tetragonal TlSe (I4/mcm): theory against experiment

Electron mass: calculated: r²SCAN+rVV10 0.23 m_e; r²SCAN 0.25 m_e | measured: 0.3 m_e (conductivity and Hall effect)
Bulk modulus: calculated: GGA-PBE 21.17 GPa; r²SCAN+rVV10 31 GPa; LDA 34.76 GPa; PET-OMat-S (machine-learned potential) 20.05 GPa; r²SCAN 26.97 GPa | measured: 26.8 GPa (TlSe type (TlSe I), polycrystal, 298 K, high-pressure X-ray diffraction)
Lattice thermal conductivity at 300 K: calculated: Boltzmann equation in r²SCAN+rVV10 0.56 W/(m K); r²SCAN+rVV10 0.56 W/(m K) | measured: 0.62 W/(m K) (thermal conductivity, 295 K, less the electrons' part, lattice part); 0.5 W/(m K) (thermal conductivity, 300 K)
Direct gap: calculated: LAK 1.33 eV; mBJ 1.20 eV; GLLB-SC, on the r²SCAN+rVV10 structure 0.96 eV; HSE06 1.23 eV; GGA-PBE 0.72 eV; LC-ωPBE, on the r²SCAN+rVV10 structure 5.07 eV; rSCAN 0.95 eV; SCAN 0.89 eV; r²SCAN-L 0.91 eV; r²SCAN+D4 1.01 eV; DD-r²SCANH, on the r²SCAN+rVV10 structure 1.22 eV; G0W0@HSE06, on the r²SCAN+rVV10 structure 1.44 eV; TASK, on the r²SCAN+rVV10 structure 1.31 eV; PBE0 1.89 eV | measured: 1.05 eV (smallest direct gap, along c, polarised optical measurement); 0.99 eV (smallest direct gap, in the basal plane, polarised optical measurement)
Volume: calculated: HSE06 29.58 Å³/atom; SCAN 28.95 Å³/atom; LDA 26.07 Å³/atom; vdW-DF3-opt2 28.4 Å³/atom; MACE-MPA-0 (a learned potential that was trained on PBE), at its own relaxed structure and not DFT's 31.09 Å³/atom; GGA-PBE 30.45 Å³/atom; PBE+D3 28.2 Å³/atom; PBE0 29.51 Å³/atom; B3LYP 32.75 Å³/atom; r²SCAN 29.38 Å³/atom; PET-MAD (a learned potential that was trained on r²SCAN), at its own relaxed structure and not DFT's 29.54 Å³/atom; HSE06+D3 26.93 Å³/atom; GGA-PBEsol 27.51 Å³/atom; AM05 28.47 Å³/atom | measured: 28.02 Å³/atom (diffraction)
Electronic dielectric constant: calculated: r²SCAN+rVV10 shifted to the HSE06 gap 10.9; r²SCAN, on the structure from HSEsol 10.51; r²SCAN 10.72; r²SCAN and r²SCAN+rVV10 10.7 | measured: 12